Computed values

Compound, Symmetry, Case, experiment, Functional, Remark, Result
Rb2MnVF8, P2/c, -, -, PBE+U, -, net magnetic moment μ 0.50 Bohr magnetons per atom
Co2PtCuAl2, P-4m2, -, -, DFT-PBEsol, -, net magnetic moment μ 0.47 Bohr magnetons per atom
tantalum, Fm-3m, -, -, MACE-MPA-0 (machine-learned potential), -, energy relative to the body-centred cubic (bcc) structure 259.9 meV atom⁻¹
HgZnSe2, P3m1, +3% shear strain between [11-20] and [1-100], -, DFT-PBEsol, -, softest optical mode frequency at q = 0 (negative if unstable) 28.52 cm^-1
CuPt-ordered In2PAs, R3m, -, -, DFT-PBE, -, B0 53 GPa
InAlO3, R3m, -, -, WC, -, electron effective mass 0.26 mₑ
InAlNSb, P3m1, -, -, DFT (LDA), -, softest optical mode frequency at q = 0 (negative if unstable) 62.67 cm^-1
CuAlF4, R-3m, -, -, SevenNet-0 (machine-learned potential), -, softest optical mode frequency at q = 0 (negative if unstable) -223.4 cm^-1
CuZr, Pm-3m, "+2% biaxial strain in (111), no Poisson relaxation", -, DFT-PBEsol, -, mean carrier speed at the Fermi energy 2.825 10⁵ m/s; E_strain 10.97 meV atom⁻¹; direction-averaged in-plane stress σip (positive for tension) 5.342 GPa
SnSi2C3, I-4m2, -, -, PET-OMat-S (machine-learned potential), -, elastic stiffness c44 162.2 GPa
W5Ni, Cmmm, at 7.5 GPa, -, PW91, -, calculated electronic band gap 0.00 eV
chromium vanadate, Pmn21, -, -, DFT-PBEsol, -, crystallographic density Dx 4.461 g/cm^3; average nearest-neighbor distance ⟨dNN⟩ 1.869 angstrom; lattice parameter along the a axis 2.853 angstrom; b lattice parameter 9.232 angstrom; lattice constant c 4.718 angstrom; avg. NN distance at the V site (6 neighbors) 1.907 angstrom
4H-silicon carbide, -, "+2% biaxial strain in (0001), no Poisson relaxation", "unstrained SiC (cubic, F-43m): smallest direct gap = 6.0 eV (300 K)", GW (G₀W₀@PBE), -, calculated minimum direct band gap 4.229 eV
GaAlN2, P3m1, -, -, DFT-PBE, -, GH 112.1 GPa; Young's modulus (Voigt–Reuss–Hill average) 279.4 GPa; elastic stiffness c11 348.9 GPa; elastic stiffness c12 119.8 GPa; elastic stiffness c13 86.25 GPa
ScPb2NbO6, Pmm2, -, "ScPb2NbO6 (alloy, Pm-3m): band gap = 3.2 eV (optical absorption edge)", revTPSS, -, calculated electronic band gap 2.40 eV
BiSc3N4, C2/m, -, -, DFT-PBE, -, hole effective mass mh* harmonically averaged over directions 0.412 mₑ
TiNb, Cmmm, under biaxial strain of +3% in the (010) plane, -, DFT-PBEsol, -, density of electronic states g(E) within roughly 0.2 eV on either side of the Fermi level 1.844 states/eV per atom; mean carrier speed at the Fermi energy 3.384 10⁵ m/s; E_strain 15.99 meV atom⁻¹; direction-averaged in-plane stress σip (positive for tension) 4.656 GPa
CdZnO2, R3m, -, -, DFT-PBE, -, elastic stiffness c44 19.39 GPa; Poisson's ratio νH in the Hill approximation 0.387; polycrystalline longitudinal sound velocity 4.789 km s⁻¹; shear sound speed (polycrystalline) 2.058 km s⁻¹; Debye temperature from elastic constants 284.2 K
2H-aluminum nitride, -, applied [0001]–[11-20] shear of +3.6%, -, DFT-r2SCAN, -, electron effective mass 0.31 mₑ
TaW3S6Te2, P-6m2, "+3% biaxial strain in (0001), no Poisson relaxation", -, PBE+D3(BJ), doubtful, density of electronic states g(E) within roughly 0.4 eV on either side of the Fermi level 0.249 states/eV per atom
NbW2CN2, P-6m2, under biaxial strain of -2.4% in the (0001) plane, -, DFT-PBE, -, density of electronic states g(E) within roughly 0.2 eV on either side of the Fermi level 0.281 states/eV per atom
WSi, P-6m2, -, -, DFT-PBEsol, -, in-plane ρλ product 20.94 10⁻¹⁶ Ω m²; (ρλ)_c 13.87 10⁻¹⁶ Ω m²
GeSi11, C2, -, -, SCAN, -, hole effective mass mh* harmonically averaged over directions 0.220 mₑ
GeSiCSn, Pmm2, at 5 GPa, -, DFT-PBEsol, -, density of electronic states g(E) within roughly 0.2 eV on either side of the Fermi level 0.260 states/eV per atom; mean carrier speed at the Fermi energy 8.611 10⁵ m/s